Calculated properties

Within DFT (PBEsol), CoNiSi4 (No. 123) (at 3 GPa) is found to have a V/N of 12 Å³ per atom. Within HSE06 hybrid DFT, Al4As2PSb (No. 6) (+0.8% axial strain in the [001] direction) is found to have a calculated bandgap energy of 1.4 eV. Within DFT-LDA, Ge5Si3 (No. 160) (uniaxially strained by +2.25% along [0001], zero transverse strain) is found to have an average electron effective mass of 0.15 m_0. MoO10V2W (No. 81) was studied in r2SCAN meta-GGA, where its lattice constant a equals 6.606 Å, its c-axis lattice parameter equals 4.275 Å, its density equals 4.822 g/cc, its mean NN distance equals 1.730 Å, its shortest O nearest-neighbour distance equals 1.613 Å and its maximum first-shell bond length around oxygen equals 1.960 Å. Within revPBE+D3(BJ), BiTeCl (P63mc) is found to have a lowest q = 0 optical phonon frequency ν_opt (minus sign if imaginary) of 25.03 cm⁻¹. Ca3S2Se (No. 187) was studied in SCAN, where its V/N equals 24 Å³ per atom. HfSe3TeTi (No. 11) was studied in revPBE, where its electronic DOS in a window of about ±0.4 eV centered on the Fermi energy equals 0.321 states/eV per atom. Within r2SCAN meta-GGA, Al2BN3 (No. 186) (at 12 GPa) is found to have a V/N of 9 Å³ per atom. As2GaIn3P2 (No. 160) was studied in SevenNet-l3i5 (machine-learned potential), where its V/N equals 27 Å³ per atom. tungsten monophosphide (No. 109) (+1% axial strain in the [100] direction) was studied in DFT (PBE), where its electronic DOS in a window of about ±0.2 eV centered on the Fermi energy equals 0.521 states/eV per atom and its Fermi velocity averaged over the Fermi surface equals 4.867 10⁵ m/s. Within r2SCAN meta-GGA, a freestanding sheet of moly disulfide (uniaxially strained by +2% along a shortest lattice vector) is found to have a calculated E_g (direct) of 1.709 eV. Al2HfO6Sr (No. 121) was studied in r2SCAN meta-GGA, where its ΔE_f equals -3.4 eV atom⁻¹. Within r2SCAN meta-GGA, tungsten diphosphide (No. 205) is found to have a V/N of 17 Å³ per atom. Experiment gives WP2 (Cmc21) a volume of 14.64 Å³/atom (diffraction). CrO8V3 (No. 12) (+3% biaxial strain in (100), no Poisson relaxation) was studied in PET-OMat-S (machine-learned potential), where its ΔE vs. the undeformed cell equals 25.51 meV per atom and its mean in-plane stress σ_∥ (positive = tensile) equals 12.82 GPa. elemental iron (No. 225) was studied in PW91, where its electronic DOS in a window of about ±0.2 eV centered on the Fermi energy equals 1.745 states/eV per atom, its Fermi velocity averaged over the Fermi surface equals 3.617 10⁵ m/s and its degree of spin polarisation around E_F equals -8.01 %. Within DFT (PBE), a freestanding sheet of HgSSe2V (in the HgPSe2S lattice) is found to have an E_vac − E_VBM of 5.3 eV. Within PET-OMAD-S (machine-learned potential), diamond cubic elemental tin (uniaxially strained by +1.6% along [001], zero transverse strain) is found to have a ΔE vs. the undeformed cell of 1.654 meV per atom and a uniaxial stress σ (positive in tension) of 0.911 GPa. Within SevenNet-0 (machine-learned potential), CoRuSi4 (No. 123) is found to have a C11 of 136.9 GPa, a C12 of 166.0 GPa, a C13 of 162.6 GPa, a C33 of 256.8 GPa and a C44 of 37.06 GPa. zinc silicon nitride (No. 187) was studied in DFT-LDA (remark: without LO-TO splitting), where its ω_max(Γ) equals 754 cm⁻¹. Al2Ga3Sb5 (No. 44) was studied in PET-MAD-S 1.6 (machine-learned potential), where its V/N equals 29 Å³ per atom. Within DFT (PBE), BaSnHf2O6 (I-42m) is found to have a ΔE_f of -2.9 eV atom⁻¹. BrI2K3 (No. 164) was studied in WC, where its ΔE_f equals -1.8 eV atom⁻¹. Within HSE06+D3(BJ), GeNbO8ScSi (No. 119) is found to have a calculated E_g (direct) of 5.172 eV. Within PET-OMat-S (machine-learned potential), cubic titanium disulphide is found to have a ΔE_f of -1.3 eV atom⁻¹. When TiS2 (P-3m1) is measured, the formation enthalpy is -1.4064 eV/atom (298 K). Within r2SCAN meta-GGA, D03 Fe3Ni (at 3 GPa) is found to have an electronic DOS in a window of about ±0.2 eV centered on the Fermi energy of 0.699 states/eV per atom, a Fermi velocity averaged over the Fermi surface of 3.354 10⁵ m/s, a degree of spin polarisation around E_F of -63.13 % and a largest on-site spin moment of 2.920 Bohr magnetons. Al2BiLaO6 (No. 155) was studied in DFT-LDA, where its calculated bandgap energy equals 2.7 eV. Within rev-vdW-DF2, B2FeN3 (No. 155) ((0001)-plane biaxial strain: -2.4%) is found to have a perpendicular strain ε_⊥ along the (0001) normal of 2.004 %. Si2TiW (No. 25) ((001)-plane biaxial strain: -1%) was studied in PET-MAD-S 1.6 (machine-learned potential), where its V/N equals 14 Å³ per atom. Within WC, Ca3Pb (No. 221) ((110)-plane biaxial strain: +2%) (remark: doubtful: the average over energy may be far from the value at the Fermi level itself, and can even change the other way) is found to have an electronic DOS in a window of about ±0.2 eV centered on the Fermi energy of 0.779 states/eV per atom and a Fermi velocity averaged over the Fermi surface of 1.674 10⁵ m/s. Within DFT (PBE), AsBi3Ca2Mg4 (No. 8) (+2.4% axial strain in the [001] direction) is found to have a lattice constant a of 17.20 Å, a b of 4.655 Å, a c-axis lattice parameter of 8.311 Å, a density of 4.997 g/cc, a mean NN distance of 2.919 Å and a shortest As nearest-neighbour distance of 2.751 Å. A freestanding sheet of NbSe4W (ε_biax = +0.5% in plane) was studied in DFT (PBEsol), where its workfunction equals 5.4 eV. Within r²SCAN+D3(BJ), HfPtS4 (No. 10) ((100)-plane biaxial strain: +1.5%) is found to have a V/N of 21 Å³ per atom.